DFT results

| crystal | space group | system | functional | result | lab value |
|---|---|---|---|---|---|
| NaBeSb | P4/nmm, tetragonal | - | HSE | mean atomic volume 21.2 Å^3/atom | NaBeSb (P63/mmc): volume = 23.10 Å³/atom (diffraction) |
| BaMgAs2S5 | C2, monoclinic | - | r2SCAN+rVV10 | formation energy from the elements -1.01 eV per atom | - |
| Cu2ThN2 | I41/amd, tetragonal | spin polarization neglected | r2SCAN+rVV10 | shear modulus G 52 GPa; Young's modulus 142 GPa | - |
| SrNiTeO6 | P6322, hexagonal | element: Li | r2SCAN+U | average Li insertion potential 3.56 V; Li insertion capacity 71 mAh/g | - |